Calculated properties

Q: What does r2SCAN give for Cr2InGaO8 in Imm2 (on the lattice of Mo2InGaO8)?
A: The mean distance to the closest neighbouring atom is 1.910 Å and the average distance from the Cr site to its 6 nearest neighbors is 1.936 Å.

Task: estimate the SCAN result for SrCaHgGe in I-4m2.
Answer: V/N 27 Å³/atom

Q: What does PBEsol give for monoclinic lithium hexafluorotantalate in C2/m, #12?
A: The ε(0) is 6.

Task: estimate the HSE12s result for rhombohedral BiY6O12 in R-3, #148.
Answer: computed bandgap 0.0 eV

Q: What does r2SCAN give for chalcopyrite BeCN2 in I-42d, #122?
A: The computed bandgap is 4.4 eV.

Q: What does optPBE-vdW give for trigonal Zn3CdSe3Te in P3m1, #156 (under uniaxial strain of +1.5% in the [11-20] direction, other dimensions fixed) (remark: without LO-TO splitting)?
A: The maximum zone-center phonon frequency (no LO-TO splitting) is 208 cm-1.

Task: estimate the PET-MAD-S 1.6 (machine-learned potential) result for monoclinic NaAsS2 in C2/c, #15 (remark: without LO-TO splitting).
Answer: maximum zone-center phonon frequency (no LO-TO splitting) 361 cm-1

Task: estimate the PBEsol+DMFT result for trigonal ReTiSeTe3 in P3m1, #156.
Answer: maximum long-time d-shell magnetic moment in the paramagnetic phase 0.139 μ_B, highest instantaneous on-site magnetic moment of the d electrons 1.559 μ_B and QP mass enhancement 1.062

Q: What does PET-OMAD-S (machine-learned potential) give for tetragonal Ag2TiSb in P4/mmm, #123?
A: The elastic stiffness constant C44 is 40.77 GPa, the Poisson's ratio (Voigt–Reuss–Hill average) is 0.327, the polycrystalline P-wave velocity is 4.180 km s⁻¹, the aggregate shear-wave velocity VS is 2.118 km s⁻¹ and the Debye temperature derived from elastic moduli is 269.7 K.

Q: What does PBEsol give for tetragonal MoTi in I4/mmm, #139?
A: The computed bandgap is 0.0 eV.

Task: estimate the sX-LDA result for tetragonal In2S2Se in I41md, #109.
Answer: computed minimum direct band gap 2.234 eV

Task: estimate the r2SCAN result for D022 Ni3W.
Answer: V/N 12 Å³/atom

Q: What does HSE06 give for hexagonal Zn5Au in P-62m, #189?
A: The computed bandgap is 0.0 eV.

Task: estimate the PBEsol result for cubic aluminum niobate in F-43m, #216 (2 GPa).
Answer: V/N 23 Å³/atom

Q: What does PBEsol give for Al3NPAs in P3m1?
A: The enthalpy of formation is -0.5 eV per atom.

Q: What does r2SCAN give for monoclinic CdZnBe2Se4 in Pm, #6?
A: The maximum zone-centre phonon frequency ω_max of the modelled cell is 524.1 cm-1 and the E_mix (ref. BeZnSe2 and BeCdSe2, both Pmn21) is 7.174 meV/atom.

Q: What does SevenNet-0 (machine-learned potential) give for orthorhombic CaB2Te4 in Cccm, #66?
A: The enthalpy of formation is -0.3 eV per atom.

Q: What does PBEsol give for In2Al3N4As in R3m?
A: The frequency of the lowest Γ-point optical mode (negative values denote imaginary frequencies) is 20.11 cm-1.

Q: What does SevenNet-l3i5+D3(BJ) (machine-learned potential) give for Ba2CaB2Se5S in P1?
A: The enthalpy of formation is -1.2 eV per atom.

Q: What does optB88-vdW give for trigonal In2CaSi2 in P-3m1, #164?
A: The V/N is 25 Å³/atom.

Task: estimate the SevenNet-l3i5 (machine-learned potential) result for W6MoRh in Cmmm.
Answer: enthalpy of formation 0.0 eV per atom

Q: What does PBEsol give for orthorhombic TlNi5 in Cmmm, #65?
A: The V/N is 12 Å³/atom.

Task: estimate the PBEsol result for SrBaCu2As2 in P-3m1.
Answer: enthalpy of formation -0.8 eV per atom

Task: estimate the rVV10 result for trigonal PtHf2S5Se in P3m1, #156 (ε_[1-100] = +2%, uniaxial) (remark: without LO-TO splitting).
Answer: maximum zone-center phonon frequency (no LO-TO splitting) 315 cm-1

Task: estimate the PBEsol result for cubic BiAgMgSr in F-43m, #216 (remark: doubtful).
Answer: DOS near EF (about ±0.2 eV) 0.127 states/eV per atom

Q: What does RPA@r²SCAN give for cubic Na2KP in Fm-3m, #225?
A: The enthalpy of formation is -0.4 eV per atom.

Task: estimate the MS1 result for tetragonal LiNi5 in P4/mmm, #123.
Answer: V/N 11 Å³/atom

Task: estimate the r2SCAN result for hexagonal close-packed lutetium (biaxially strained by +1% in the (11-20) plane).
Answer: V/N 29 Å³/atom
Experiment gives unstrained Lu (P63/mmc) a volume of 29.50 Å³/atom (diffraction).

Q: What does PET-MAD-S 1.6 (machine-learned potential) give for monoclinic HgCu2GeTe2SSe in Cm, #8?
A: The Hill shear modulus is 20.91 GPa, the E_VRH is 55.72 GPa, the maximum zone-centre phonon frequency ω_max of the modelled cell is 301.0 cm-1, the E_mix (ref. Cu2HgGeS3Se and Cu2HgGeTe3Se, both Cm) is 23.71 meV/atom, the Poisson's ratio (Voigt–Reuss–Hill average) is 0.333 and the polycrystalline P-wave velocity is 3.623 km s⁻¹.

Task: estimate the PBEsol result for Ca4N2ClI in P-6m2 (remark: without LO-TO splitting).
Answer: maximum zone-center phonon frequency (no LO-TO splitting) 485 cm-1

Task: estimate the PBEsol result for hexagonal In3PtRh2Mg3 in P-62m, #189.
Answer: enthalpy of formation -0.5 eV per atom

Task: estimate the PBEsol result for cubic Al4TaHf in F-43m, #216.
Answer: frequency of the lowest Γ-point optical mode (negative values denote imaginary frequencies) 107.4 cm-1, EPC constant λ 0.307 and electronic mean free path ℓ at 300 K 8.658 nm